Simulation summary

compound & symmetry & system & experiment & theory & result \\
\hline
Sc2GaN3 & Immm & - & - & DFT-PBE & theoretical VBM–CBM gap 0.9 eV \\
Li3Au & Fm-3m & - & - & PET-OMAD-S (machine-learned potential) & bulk elastic modulus 37 GPa \\
wurtzite ZnS & P6_3mc & (0001) in-plane biaxial strain of +1% & unstrained ZnS (P63mc): volume = 19.81 Å³/atom (diffraction) & DFT-PBEsol & mean atomic volume 19 Å³/atom \\
NbTi2C3 & P-3m1 & - & - & WC & density of states within about 0.2 eV of the Fermi energy 0.278 states/eV per atom \\
CsCl-type LuHg & Pm-3m & - & volume = 23.46 Å³/atom (diffraction) & PET-OMAD-S (machine-learned potential) & mean atomic volume 23 Å³/atom \\
AlB2N2P & P3m1 & (0001) in-plane biaxial strain of -1.5% & - & LAK & mean atomic volume 9 Å³/atom \\
hexagonal close-packed Ti & - & - & plasma energy = 2.52 eV (Drude fit by eye to infrared optical constants) & DFT-PBE & density of states within about 0.2 eV of the Fermi energy 1.037 states/eV per atom; average electron speed at the Fermi level 2.656 10⁵ m/s; direction-averaged Drude plasma frequency 3.962 eV; bare in-plane plasma frequency ωp,ab 3.933 eV; c-axis Drude plasma frequency 4.019 eV; bulk resistivity × MFP, directional mean 11.39 10⁻¹⁶ Ω m² \\
PtCu3 & Pm-3m & -0.75% biaxial strain in the (111) plane & - & SevenNet-l3i5 (machine-learned potential) & lowest zone-centre optic mode frequency (negative when imaginary) 125.3 cm⁻¹ \\
GaAlN2 & P4/mmm & - & - & DFT-PBEsol & theoretical Eg (direct) 2.236 eV \\
ScInN2 & P3m1 & - & - & DFT-PBEsol & lowest zone-centre optic mode frequency (negative when imaginary) 121.8 cm⁻¹; relative permittivity εr (electronic contribution, averaged over directions) 6.910; direction-averaged n(0) 2.629 \\
Ruddlesden-Popper Ba2SnO4 & I4/mmm & at 3 GPa & Ba2SnO4 (I4/mmm) at ambient pressure: volume = 16.17 Å³/atom (diffraction) & PET-MAD-S 1.6 (machine-learned potential) & mean atomic volume 16 Å³/atom \\
Al4P3N & R3m & - & - & DFT-PBEsol & c33 213.3 GPa; c44 40.72 GPa; ν_VRH 0.303; hardness (Vickers, empirical estimate) 6.696 GPa; longitudinal sound speed in the polycrystalline material 7.905 km s⁻¹; transverse sound velocity vt of the polycrystalline aggregate 4.204 km s⁻¹ \\